| Crystal | Space group | System | Theory | Remark | Result | measured |
|---|---|---|---|---|---|---|
| VAlO3 | R-3 | -4.5% biaxial strain in the (0001) plane | optB86b-vdW | - | near-Fermi-level density of states (DOS, window half-width ≈ 0.2 eV) 0.343 states/eV per atom; spin polarization around the Fermi energy -90.72 %; largest local spin magnetic moment μ_spin 0.866 μB | - |
| TaNb4CN4 | Amm2 | - | optB88-vdW | - | near-Fermi-level density of states (DOS, window half-width ≈ 0.2 eV) 0.327 states/eV per atom | - |
| ordered HfS1.5Te0.5 | P3m1 | - | PBE+D3(BJ) | - | near-Fermi-level density of states (DOS, window half-width ≈ 0.2 eV) 0.207 states/eV per atom | - |
| ordered Ta3Sn0.5Ge0.5 | Pm-3 | +1.5% biaxial strain in the (001) plane | PBE | - | near-Fermi-level density of states (DOS, window half-width ≈ 0.2 eV) 1.084 states/eV per atom; energy difference ΔE with respect to the unstrained lattice 7.312 meV atom⁻¹; mean in-plane normal stress in the tension-positive convention 4.708 GPa | - |
| WC-type WN | - | on the lattice of WC | PBE | - | near-Fermi-level density of states (DOS, window half-width ≈ 0.2 eV) 0.512 states/eV per atom; Fermi velocity averaged over the Fermi surface 6.912 10⁵ m/s | - |
| LuPrSn6 | P4/mmm | -0.8% biaxial strain in the (001) plane | PBE | - | near-Fermi-level density of states (DOS, window half-width ≈ 0.2 eV) 0.936 states/eV per atom; spin polarization around the Fermi energy 43.68 %; largest local spin magnetic moment μ_spin 2.090 μB; energy difference ΔE with respect to the unstrained lattice 0.546 meV atom⁻¹; mean in-plane normal stress in the tension-positive convention -0.403 GPa | - |
| Au2ZnSnO4 | P-3m1 | - | LDA | - | near-Fermi-level density of states (DOS, window half-width ≈ 0.2 eV) 0.640 states/eV per atom | - |
| Cd1 P1 Pb1 Sb1 | R3m | - | RPBE | - | near-Fermi-level density of states (DOS, window half-width ≈ 0.2 eV) 0.462 states/eV per atom; Fermi velocity averaged over the Fermi surface 3.973 10⁵ m/s | - |
| Ag2 Au1 Bi2 | Cmce | - | PBEsol | - | near-Fermi-level density of states (DOS, window half-width ≈ 0.2 eV) 0.400 states/eV per atom | - |
| C2 N3 Nb5 | R-3m | -1.2% biaxial strain in the (0001) plane | PBE | - | near-Fermi-level density of states (DOS, window half-width ≈ 0.2 eV) 0.419 states/eV per atom | - |
| Ni2CuSn | Amm2 | +3.38% shear strain between [010] and [001] | r2SCAN | - | near-Fermi-level density of states (DOS, window half-width ≈ 0.2 eV) 0.571 states/eV per atom; energy difference ΔE with respect to the unstrained lattice 2.435 meV atom⁻¹; stress in shear 1.862 GPa | - |
| Co3Cu | P-3m1 | +1.5% biaxial strain in the (11-20) plane | SCAN | - | near-Fermi-level density of states (DOS, window half-width ≈ 0.2 eV) 0.551 states/eV per atom; spin polarization around the Fermi energy -52.47 %; largest local spin magnetic moment μ_spin 1.824 μB | - |
| Co3 Fe5 Pt2 | P4/mmm | -2% biaxial strain in the (001) plane | PBEsol | - | near-Fermi-level density of states (DOS, window half-width ≈ 0.2 eV) 0.793 states/eV per atom; spin polarization around the Fermi energy -54.23 %; largest local spin magnetic moment μ_spin 2.828 μB; mean in-plane normal stress in the tension-positive convention -4.034 GPa | - |
| Sr2ZrNbO6 | P4/mmm | at 4 GPa | LAK | - | near-Fermi-level density of states (DOS, window half-width ≈ 0.2 eV) 0.235 states/eV per atom | - |
| InB4Sb5 | R3m | - | PBEsol | - | near-Fermi-level density of states (DOS, window half-width ≈ 0.2 eV) 0.250 states/eV per atom | - |
| Al5 Nb1 Ti2 | Pmm2 | - | WC | - | near-Fermi-level density of states (DOS, window half-width ≈ 0.2 eV) 0.501 states/eV per atom | - |
| Cu2 Ir1 | P-3m1 | - | SCAN | - | near-Fermi-level density of states (DOS, window half-width ≈ 0.2 eV) 0.659 states/eV per atom; Fermi velocity averaged over the Fermi surface 4.405 10⁵ m/s | - |
| Ag1 Li1 | P3m1 | - | WC | - | near-Fermi-level density of states (DOS, window half-width ≈ 0.2 eV) 0.325 states/eV per atom; Fermi velocity averaged over the Fermi surface 9.797 10⁵ m/s | - |
| ordered ZrTa0.5Nb0.5S2Se2 | - | two-dimensional (2D) nanosheet | LDA | doubtful | near-Fermi-level density of states (DOS, window half-width ≈ 0.2 eV) 0.495 states/eV per atom | - |
| Mo1 Ru3 | Imm2 | +0.75% uniaxial strain along [001] | PBEsol | - | near-Fermi-level density of states (DOS, window half-width ≈ 0.2 eV) 0.846 states/eV per atom; Fermi velocity averaged over the Fermi surface 4.948 10⁵ m/s; energy difference ΔE with respect to the unstrained lattice 1.027 meV atom⁻¹; uniaxial stress (tension positive) 3.309 GPa | - |
| Hf2 Mo1 Si4 Ti1 | Pm | -2% biaxial strain in the (001) plane | PBE | - | near-Fermi-level density of states (DOS, window half-width ≈ 0.2 eV) 0.505 states/eV per atom; energy difference ΔE with respect to the unstrained lattice 10.74 meV atom⁻¹; mean in-plane normal stress in the tension-positive convention -5.395 GPa | - |
| As3 Ga4 N1 | Cmmm | at 12 GPa | PBEsol | - | near-Fermi-level density of states (DOS, window half-width ≈ 0.2 eV) 0.334 states/eV per atom | - |
| Ga2 Ni2 Sn1 | P4/mbm | on the lattice of Hf2Ni2Sn | PBE | - | near-Fermi-level density of states (DOS, window half-width ≈ 0.2 eV) 0.706 states/eV per atom | - |
| Al1 Co2 Ti1 | P4/mmm | -4.5% uniaxial strain along [001], other dimensions held | r2SCAN | - | near-Fermi-level density of states (DOS, window half-width ≈ 0.2 eV) 0.286 states/eV per atom; Fermi velocity averaged over the Fermi surface 4.402 10⁵ m/s; spin polarization around the Fermi energy 88.63 %; largest local spin magnetic moment μ_spin 0.801 μB; energy difference ΔE with respect to the unstrained lattice 24.37 meV atom⁻¹; uniaxial stress (tension positive) -15.27 GPa | unstrained Al1 Co2 Ti1 (Fm-3m): ordered moment = 0.35 μB (for Co) |
| CuCd4As3 | P-6m2 | - | PBE | - | near-Fermi-level density of states (DOS, window half-width ≈ 0.2 eV) 0.332 states/eV per atom | - |
| Ta3 Zr2 | R-3m | - | revPBE | - | near-Fermi-level density of states (DOS, window half-width ≈ 0.2 eV) 1.629 states/eV per atom | - |
| SnGe2Si2 | R3m | -2.4% biaxial strain in the (0001) plane | PBE | - | near-Fermi-level density of states (DOS, window half-width ≈ 0.2 eV) 0.215 states/eV per atom; energy difference ΔE with respect to the unstrained lattice 11.45 meV atom⁻¹; mean in-plane normal stress in the tension-positive convention -2.755 GPa | - |
| Ba1 La1 O6 Ti2 | Fm-3m | +1.12% shear strain between [001] and [110] | LDA | - | near-Fermi-level density of states (DOS, window half-width ≈ 0.2 eV) 0.244 states/eV per atom; energy difference ΔE with respect to the unstrained lattice 0.482 meV atom⁻¹; stress in shear 1.152 GPa | - |
| TiTaRu2 | P4/mmm | - | r2SCAN | - | near-Fermi-level density of states (DOS, window half-width ≈ 0.2 eV) 0.746 states/eV per atom; Fermi velocity averaged over the Fermi surface 3.261 10⁵ m/s | - |
| Si2 Tc2 Th1 | I4/mmm | - | r²SCAN+SOC | - | near-Fermi-level density of states (DOS, window half-width ≈ 0.2 eV) 0.862 states/eV per atom | - |
| Pt1 Ru4 | P-3m1 | - | LDA (VWN) | - | near-Fermi-level density of states (DOS, window half-width ≈ 0.2 eV) 0.984 states/eV per atom | - |
| Sr1 Zn2 | Fd-3m | - | RPBE | - | near-Fermi-level density of states (DOS, window half-width ≈ 0.2 eV) 0.697 states/eV per atom | - |